[PBE+D3(BJ)] WPCl (space group #187): volume = 16.9 Å³/atom
[DFT-PBEsol] Ag3CuNi2Sn2 (space group #115), +0.8% biaxial strain parallel to (001): volume = 15.4 Å³/atom
[PBE+U] NiAl2F9 (space group #63): volume = 13.2 Å³/atom
[PBE+D4] rocksalt RbBr (space group #225): volume = 41.9 Å³/atom [experimental value: volume = 40.65 Å³/atom (diffraction)]
[DFT-PBEsol] CuCoPtNi (space group #47): volume = 11.9 Å³/atom
[PET-MAD-S 1.6+D3(BJ) (machine-learned potential)] rutile HfO2 (space group P42/mnm): volume = 12.5 Å³/atom [experimental value: HfO2 (P21/c): volume = 11.53 Å³/atom (diffraction)]
[DFT-r2SCAN] B2 CoAl (space group Pm-3m): volume = 11.2 Å³/atom
[optB88-vdW] Li2WO4 (space group Fd-3m): volume = 11.0 Å³/atom [experimental value: Li2WO4 (C2/c): volume = 10.36 Å³/atom (diffraction)]
[PET-OMat-S (machine-learned potential)] Ba4OBr6 (space group P63mc), -0.75% uniaxial strain along [0001]: volume = 35.0 Å³/atom
[DFT-PBE] Ni (space group Fm-3m): volume = 10.9 Å³/atom [experimental value: volume = 10.94 Å³/atom (diffraction)]
[DFT-PBE] Li2TaNbO6 (space group #225): volume = 12.4 Å³/atom
[DFT-PBE] Cu2PbO2 (space group #15): volume = 15.8 Å³/atom [experimental value: volume = 15.08 Å³/atom (diffraction)]
[PET-OMat-S+D3(BJ) (machine-learned potential)] Rb2ScAgBr6 (space group #123), P4/mmm ordering, 67% unlike pairs: volume = 32.5 Å³/atom
[PET-OMAD-S (machine-learned potential)] RbAuO2 (space group Cmcm), +1.6% biaxial strain in the (001) plane: volume = 22.3 Å³/atom [experimental value: unstrained RbAuO2 (Cmcm): volume = 20.89 Å³/atom (diffraction)]
[DFT-PBE] hexagonal Co2Ge, at a pressure of 2 GPa: volume = 11.4 Å³/atom
[DFT (LDA)] Hg4MgSeTe4 (space group #82), -1.5% axial strain in the [110] direction: volume = 32.4 Å³/atom
[DFT-PBEsol] K2SnGeO4 (space group #5): volume = 16.9 Å³/atom
[DFT-PBE] TaVCN (space group Pmm2), -0.75% uniaxial strain along [100]: volume = 10.1 Å³/atom
[DFT-PBE] hexagonal PtPb: volume = 23.2 Å³/atom [experimental value: volume = 21.49 Å³/atom (diffraction)]
[DFT-PBE] CSiO4 (space group F-43m): volume = 13.6 Å³/atom
[optB88-vdW] ZrP (space group #225), at a pressure of 2.5 GPa: volume = 18.4 Å³/atom [experimental value: ZrP (Fm-3m) at ambient pressure: volume = 18.30 Å³/atom (diffraction)]
[DFT-r2SCAN] YNbO4 (space group #115), at a pressure of 5 GPa: volume = 11.2 Å³/atom [experimental value: YNbO4 (C2/c) at ambient pressure: volume = 12.36 Å³/atom (diffraction)]
[PET-OMAD-S (machine-learned potential)] M'-type YTaO4, -1% axial strain in the [001] direction: volume = 12.1 Å³/atom [experimental value: unstrained YTaO4 (P2/c): volume = 12.25 Å³/atom (diffraction)]
[SevenNet-0+D3(BJ) (machine-learned potential)] PbGeO3 (space group Pm-3m), +2% uniaxial strain along [001]: volume = 11.7 Å³/atom [experimental value: unstrained PbGeO3 (R-3): volume = 17.08 Å³/atom (293 K, diffraction)]